At the LAK level, InAlTe2 (Cm) shows a computed smallest direct gap of 0.961 eV.
According to DFT-PBEsol, trigonal InGaP₂ (P3m1, #156) (-1.5% biaxial strain in the (0001) plane) has a hole mass (harmonic mean over directions) of 0.204 m_e, an energy relative to the unstrained cell of 5.236 meV/atom and a mean in-plane stress, positive in tension of -2.523 GPa.
At the DFT-HSE06 level, cubic As₄GeS₈ (F-43m, #216) (at 3 GPa) shows a computed band gap of 1.50 eV.
At the DFT-PBEsol level, monoclinic Sr₆TeS₄Se (C2/m, #12) (at 0.5 GPa) shows a hole mass (harmonic mean over directions) of 0.478 m_e.
Measurements on unstrained SiC (3C, F-43m) find a smallest direct gap of 5.8 eV (X5v-X1c critical point transition, assigned with band calculation, reflectivity). According to DFT (LDA), SiC (P3m1) (+0.75% shear strain between [11-20] and [0001]) has a computed smallest direct gap of 2.797 eV.
At the PET-OMat-S (machine-learned potential) level, monoclinic Ti₂CoSb (P2₁/m, #11) (remark: without LO-TO splitting) shows a highest zone-center phonon frequency of 280 cm⁻¹.
According to GW (G0W0 from HSE06), monoclinic CdZrSi₂O₇ (C2, #5) (-4.5% uniaxial strain along [100], other dimensions held) has a computed band gap of 6.63 eV.
According to rVV10, monoclinic Sn₂GeZnSe₄ (Pm, #6) has a formation energy of -0.41 eV per atom.
According to DFT-PBEsol, tetragonal Ta₂Nb₅ (I4/mmm, #139) (-1% biaxial strain in the (001) plane) has a volume of 17.4 Å³ per atom.
At the DFT-PBEsol level, trigonal CsKZn₂Sb₂ (P-3m1, #164) shows a lowest optical phonon at the zone centre (negative if imaginary) of 32.63 cm⁻¹.
According to DFT-r2SCAN, tetragonal PtPd₂In (P4/mmm, #123) has a volume of 16.1 Å³ per atom.
At the SCAN+rVV10 level, rhombohedral Ba₃La₃YO₉ (R3, #146) (remark: doubtful: it includes the strain energy of another functional's geometry) shows a formation energy of -3.45 eV per atom.
According to PBEsol+SOC, trigonal BaIrSiO₆ (P312, #149) has a net magnetic moment of 0.13 μB per atom.
According to DFT (LDA), ZrSnS2Se2 (C2/m) has a volume of 22.9 Å³ per atom.
According to DFT-HSE06, triclinic Sn₄BiAs₂ (P1, #1) has a computed band gap of 0.00 eV.
Experimentally, BaBi2O6 (P-31m) has a band gap of 2.6 eV (powder, 295 K, diffuse reflectance). According to DFT-HSE06, monoclinic BaBi₂O₆ (C2/c, #15) has a computed smallest direct gap of 2.464 eV.
According to r2SCAN+rVV10, monoclinic W₂Mo₂Se₃Te₅ (Cm, #8) (remark: doubtful) has a mean electron effective mass of 0.54 electron masses.
According to DFT-r2SCAN, tetragonal Co₃Sn₂ (P4/mmm, #123) (on the lattice of Co3Ga2) (remark: doubtful) has a net magnetic moment of 0.57 μB per atom.
According to HSE06+D3(BJ), monoclinic HfPtSnS₆ (Cm, #8) (remark: doubtful: it includes the strain energy of another functional's geometry) has a formation energy of -0.96 eV per atom.
According to r2SCAN+rVV10, trigonal PbWS₂Se₂ (P-3m1, #164) has a lattice constant a of 3.596 Å, a lattice constant c of 12.06 Å, a density of 7.536 g/cm³ and a mean distance to the nearest neighbour of 2.610 Å.
According to DFT-PBEsol, tetragonal SrCu₂GeSe₄ (I-42m, #121) (on the lattice of SrCu2GeS4) has a mean distance to the nearest neighbour of 2.374 Å and a mean distance from the Se site to its 3 nearest neighbours of 2.316 Å.
According to DFT-r2SCAN, tetragonal Sc₄In₃N₇ (I4/mmm, #139) (at 6 GPa) has a mean electron effective mass of 0.33 electron masses.
According to DFT-PBEsol, tetragonal FeAgCu₂ (I-4m2, #119) has a net magnetic moment of 0.71 μB per atom.
Measurements on unstrained Si3N4 (P31c) find an optical gap of 5.6 eV (powder, diffuse reflectance edge). According to DD-r2SCANH, alpha-silicon nitride (+1.8% shear strain between [0001] and [11-20]) has a computed band gap of 7.16 eV.
At the DFT-PBEsol level, tetragonal potassium manganese fluoride (I4/mcm, #140) (-3% uniaxial strain along [001]) (remark: not the ground state) shows a mean transverse strain of 1.096 %.
According to DFT-PBEsol, orthorhombic MgVO₃ (Cmcm, #63) (remark: doubtful) has a mean electron effective mass of 2.15 electron masses.
According to DFT (LDA), NaZrPO5 (C2/c) (+3.6% biaxial strain in the (001) plane) (remark: doubtful) has a hole mass (harmonic mean over directions) of 0.886 m_e.
According to DFT-HSE06, tetragonal CdHg₄S₅ (I-4, #82) has a computed band gap of 0.72 eV.
At the DFT-HSE06 level, orthorhombic InGa₅P₃As₃ (Pmm2, #25) (remark: doubtful: it includes the strain energy of another functional's geometry) shows a formation energy of -0.45 eV per atom.
At the DFT-PBEsol level, trigonal Mg₈SSe₇ (P3m1, #156) (-3% biaxial strain in the (0001) plane) shows a mean electron effective mass of 0.20 electron masses.
In the lab, GaAl2N3 (alloy, P63mc) shows a refractive index of 2.174 (film, in the basal plane, prism coupling at 632.8 nm). At the MS2 level, GaAl2N3 (Imm2) shows an onset of strong absorption (10 per μm) of 4.708 eV, a reflectance at 589 nm of 14.59 %, a refractive index at 589 nm of 2.236, an extinction coefficient at 589 nm of 0.000, a refractive index at 193 nm of 2.943 and an extinction coefficient at 193 nm of 0.825.
At the DFT-PBEsol level, rhombohedral CdFeC₂O₆ (R-3, #148) (spins alternating (0001) planes) shows a net magnetic moment of 0.00 μB per atom.